P2Pd [#139] / r2SCAN+rVV10 / D(E) averaged from about 0.2 eV below to about 0.2 eV above EF: 0.538 states/eV per atom / mean magnitude of the group velocity on the Fermi surface: 5.761 10⁵ m/s
WTeO6 [P4mm] / PBEsol (remark: without LO-TO splitting) / ω_max(Γ): 991 cm-1
RbCdCl3 [#186] / r2SCAN / ΔHf: -1.72 eV atom⁻¹ [experiment: RbCdCl3 (Pnma): formation enthalpy = -856.3 kJ/mol (by solution calorimetry)]
Fe4SiO7 [#143] / PBE+U / net magnetic moment μ: 0.08 Bohr magnetons per atom
SbFeO3 [#161], spins alternating (0001) planes / LDA / atomic volume: 11.5 Å3/atom
Ga3AlP4 [#38], +2% biaxial strain in the (001) plane, other dimensions held / PBEsol+D3 / reciprocal of the direction-averaged inverse hole effective mass: 0.207 m_e
P2Te3 [#62], -1% biaxial strain in the (100) plane / PBE+D3(BJ) / unit-cell parameter a: 10.36 angstrom / lattice parameter b: 3.800 angstrom / lattice parameter c: 12.80 angstrom / calculated density: 5.862 g/cm³ / average nearest-neighbour interatomic distance: 2.561 angstrom / shortest center-to-vertex distance in the Te coordination polyhedron: 2.540 angstrom
B2 KI, +1.6% biaxial strain in the (110) plane / LDA / reciprocal of the direction-averaged inverse hole effective mass: 0.776 m_e / total energy per atom referenced to zero strain: 1.709 meV atom⁻¹ / mean in-plane stress (negative in compression): 0.462 GPa
ZrNbN2 [#187] / r2SCAN / D(E) averaged from about 0.2 eV below to about 0.2 eV above EF: 0.377 states/eV per atom / mean magnitude of the group velocity on the Fermi surface: 4.265 10⁵ m/s
AlS, free-standing 2D crystal / r2SCAN / calculated minimum direct band gap: 3.059 eV
ZrTi3O8 [#10] / MACE-MPA-0 (machine-learned potential) / atomic volume: 11.3 Å3/atom
HfZr3O8 [#121] / PBE / atomic volume: 11.5 Å3/atom
NbMoSe2Te2, free-standing 2D crystal / PBE / average nearest-neighbour interatomic distance: 2.631 angstrom / distance between the outermost atomic planes: 3.853 angstrom / unit-cell parameter a: 3.464 angstrom / lattice parameter b: 6.057 angstrom / mean Nb-site bond distance (CN = 6): 2.700 angstrom
fluorite-type PtSn2 [#225] / PBE / calculated density: 10.25 g/cm³ / average nearest-neighbour interatomic distance: 2.834 angstrom / unit-cell parameter a: 6.545 angstrom / mean Sn-site bond distance (CN = 4): 2.834 angstrom [experiment: a = 6.43 Å (fluorite type (C1), 298 K)]
Cu2Cl3 [#167] / SevenNet-l3i5 (machine-learned potential) / ΔHf: -0.48 eV atom⁻¹
SnSiO4 [#5], +3% biaxial strain in the (100) plane / HSE06@PBE / calculated minimum direct band gap: 4.554 eV